At the PET-OMat-S (machine-learned potential) level, Gd2Mo2O7 (space group Fd-3m) shows a mean atomic volume of 13.1 Å3/atom. According to PBE, MgMnSe2 (space group Cm) has a formation energy from the elements of -0.83 eV/atom. According to PBE0@PBE, Hg3Bi2S2Cl8 (space group C2/m) ((001) plane strained biaxially by -3%, remaining dimensions unchanged) has a calculated direct band gap of 4.999 eV. In experiments on unstrained Hg3Bi2S2Cl8 (C2/m), the band gap is 3.26 eV (optical measurement). According to LDA, PbSnP2 (space group R3m) (biaxial ε∥ = +4.5%, (0001) plane) has a total energy per atom referenced to zero strain of 30.45 meV atom⁻¹ and an average in-plane stress (tensile positive) of 3.242 GPa. According to LDA, ordered Sn0.5Ge0.5SSe (space group P2/m) (remark: doubtful: it includes the strain energy of another functional's geometry) has a formation energy from the elements of -0.32 eV/atom. At the r2SCAN level, AgCoF4 (space group P2_13) shows a highest spin magnetic moment among all atomic sites of 3.030 μ_B. At the LDA level, Fe3CoNi8 (space group P2/m) shows a lattice parameter a of 4.880 angstrom, a lattice parameter b of 3.434 angstrom, a cell length c of 7.697 angstrom, a volumetric mass density of 9.415 g cm⁻³, an average nearest-neighbor distance of 2.424 angstrom and a β (conventional cell) of 107.9 degrees. At the r2SCAN level, SnSi2 (space group I-4m2) shows a mean atomic volume of 24.6 Å3/atom. According to PBE+D3, K5CuSe3 (space group P-62m) has a mean atomic volume of 34.9 Å3/atom. According to MACE-MPA-0 (machine-learned potential), NaHSO4 (space group P21/c) has a mean atomic volume of 12.6 Å3/atom. According to r2SCAN, KCaCO3F (space group P-6m2) has a lattice parameter a of 5.086 angstrom, a cell length c of 4.468 angstrom, a volumetric mass density of 2.624 g cm⁻³ and an average nearest-neighbor distance of 1.772 angstrom. As measured, it has a = 5.097, c = 4.455 Å (293 K, diffraction). At the PBE level, LaNi2P2 (space group I4/mmm) shows a mean atomic volume of 15.7 Å3/atom. Experiment gives it a volume of 15.47 Å³/atom (diffraction). According to r2SCAN, hcp Cr (remark: doubtful: it includes the strain energy of another functional's geometry) has an energy relative to bcc of 485.2 meV atom⁻¹. According to HSE06@PBE, AlBN2 (space group P3m1) (+4.5% biaxial strain in the (0001) plane, other dimensions held) has a calculated band gap of 5.54 eV. According to GW (G₀W₀@PBE), anatase-type SnO2 (space group I41/amd) has a calculated band gap of 3.12 eV. As measured, SnO2 (P42/mnm) has a band gap of 3.6 eV (n-type). At the HSE06@PBE level, ordered Hf0.25Zr0.75O2 (space group Amm2) shows a calculated band gap of 6.15 eV.